Calculated properties

monoclinic La₁₂Ta₃ReO₂₈ in Pm was studied in r2SCANh, where its calculated Eg (with SOC) equals 1.46 eV, its mass density equals 7.16 g/cc and its energy above the convex hull of competing phases equals 5 meV per atom.

trigonal WO₃ in P3̄ was studied in DFT-r2SCAN, where its average volume per atom equals 14 Å^3/atom. Measurements on WO3 (P21/c) find a volume of 13.22 Å³/atom (diffraction).

Within DFT-r2SCAN, LiTlBa2Mg4Cr2O8(PO4)4 in R3 is found to have an average volume per atom of 13 Å^3/atom.

Within r2SCAN+U, monoclinic Mg₄Mo₂O₉ in C2/c is found to have a mass density of 4.51 g/cc and an energy above the convex hull of competing phases of 41 meV per atom.

Within DFT-PBEsol, the (101̄2) face of hexagonal TaNi₂Be in P6₃/mmc (NM calculation) is found to have a vacuum work function of 4.5 eV.

Within DFT-r2SCAN, tetragonal NaSr₂Co₈Al₆Si₂ in P4/mmm (remark: the magnetic order is undecided) is found to have a net magnetization of 0.0 μB per atom.

Within DFT-r2SCAN, hexagonal SrSi₄O₉ in P6̄c2 is found to have a mass density of 3.43 g/cc, an energy above the convex hull of competing phases of 32 meV per atom and an E_coh of 6.37 eV atom⁻¹.

Within DFT-r2SCAN, the (203̄) face of monoclinic CaSc₄O₆ in C2/m is found to have a specific surface energy of 1.4 J/m^2.

Within DFT-r2SCAN, monoclinic ThBPO₃N₂ in P2₁/c is found to have a mass density of 6.48 g/cc, an energy above the convex hull of competing phases of 115 meV per atom and an E_coh of 6.53 eV atom⁻¹.

Within DFT-r2SCAN, trigonal BaCaIr₄ in P3̄m1 is found to have an average volume per atom of 19 Å^3/atom.

A neutral Zr-site vacancy (V_Zr) in triclinic Hf₅Zr₁₅O₃₇S in P1 was studied in r2SCANh, where its change in net magnetic moment per vacancy equals 0.00 Bohr magnetons.

The (112) surface of Li2BeSiO4 in I-42m was studied in r2SCAN+rVV10, where its specific surface energy equals 1.4 J/m^2.

tetragonal Hf₂PdN in P4/nmm was studied in DFT-r2SCAN, where its mass density equals 13.27 g/cc, its energy above the convex hull of competing phases equals 79 meV per atom, its E_coh equals 6.65 eV atom⁻¹ and its Fermi-level density of states equals 0.35 per eV per atom.

orthorhombic BaNiP in Cmce was studied in DFT-r2SCAN, where its mass density equals 5.59 g/cc, its energy above the convex hull of competing phases equals -103 meV per atom, its E_coh equals 4.37 eV atom⁻¹ and its Fermi-level density of states equals 0.03 per eV per atom.

Within r2SCAN+rVV10, orthorhombic MoZn in Amm2 is found to have a net magnetization of 0.0 μB per atom.

Within DFT-r2SCAN, tetragonal HfTi₄N₅ in I4/mmm is found to have a mass density of 7.31 g/cc, an energy above the convex hull of competing phases of 29 meV per atom, an E_coh of 6.81 eV atom⁻¹ and a Fermi-level density of states of 0.43 per eV per atom.

tetragonal Cu₁₅AuB₁₆S₃₂ in P4̄ was studied in r2SCANh, where its net magnetization equals 0.0 μB per atom.

Ag7Hg2 in P-3m1 was studied in DFT-r2SCAN, where its average volume per atom equals 19 Å^3/atom.

Within r2SCAN+D4, orthorhombic BiO(IO₃) in Pca2₁ is found to have a shear modulus of elasticity of 36 GPa and an E of 91 GPa.

Within DFT-r2SCAN, hexagonal TaSi₂N₄ in P6₃/mmc is found to have a mass density of 6.44 g/cc, an energy above the convex hull of competing phases of 104 meV per atom and an E_coh of 6.38 eV atom⁻¹.

Within r2SCAN+rVV10, the (112̄2) face of hexagonal KNbTe₂ in P6̄m2 is found to have a specific surface energy of 0.5 J/m^2.

Within r2SCAN+rVV10, monoclinic Cs₂K₂MgIn₂As₄ in C2/m is found to have a bulk modulus of 23 GPa.

cubic La₆Sn₂C in Fm3̄m (face: (1 0 0)) was studied in a learned potential, on slabs that it relaxed and DFT didn't, where its Wulff-averaged surface energy from slabs optimized by a machine learning interatomic potential without DFT relaxation equals 0.93 J/m^2, its area fraction of the dominant facet family in the Wulff shape (MLIP-relaxed slabs, no DFT relaxation) equals 49 %, its equilibrium morphology flatness from MLFF-optimised slabs without DFT re-optimisation equals 1, its elongation of the equilibrium crystal shape from slabs relaxed with a machine-learned potential rather than DFT equals 1, its equilibrium morphology sphericity (slabs optimised by ML potential, not by DFT) equals 0.96 and its relative area of the {100} form in the equilibrium morphology (slabs optimised with a machine-learning force field, not by DFT) equals 16 %.

tetragonal SrPd₂Bi₂ in P4/nmm was studied in DFT-r2SCAN, where its net magnetization equals 0.0 μB per atom.

The (110) face of tetragonal Zr₈Ru₂N₅ in P4/mmm was studied in DFT-r2SCAN, where its vacuum work function equals 3.2 eV.

bixbyite Al₂O₃ was studied in DFT-r2SCAN, where its electronic dielectric permittivity εel (r2SCAN meta-GGA) equals 3.04. In the lab, Al2O3 (sapphire, R-3c) shows an electronic permittivity of 3.071 (single crystal, extrapolated from visible refractive index, refractive index dispersion).

monoclinic Cd₂SbBr₂ in P2₁ was studied in DFT-HSE06, where its calculated smallest valence-to-conduction band separation at the same k-point equals 1.99 eV and its calculated Eg (with SOC) equals 1.71 eV.

Within r2SCAN+rVV10, tetragonal Al₂Ge₂TeO₁₀ in P4₂/mnm is found to have an average volume per atom of 9 Å^3/atom.

Within DFT-r2SCAN, the (102) face of tetragonal Al₂V₃O₈ in P4₃2₁2 is found to have a specific surface energy of 1.4 J/m^2.

Within DFT-r2SCAN, the (110) surface of PbZn8Be8Ge15N32 in P-4 is found to have a specific surface energy of 2.0 J/m^2.

Within DFT-HSE06, hexagonal ZnWN₂ in P6₃/mmc is found to have a calculated smallest valence-to-conduction band separation at the same k-point of 2.23 eV and a calculated Eg (with SOC) of 1.20 eV.

tetragonal RbTa₂O₅F in I4̄m2 was studied in DFT-r2SCAN, where its net magnetization equals 0.0 μB per atom.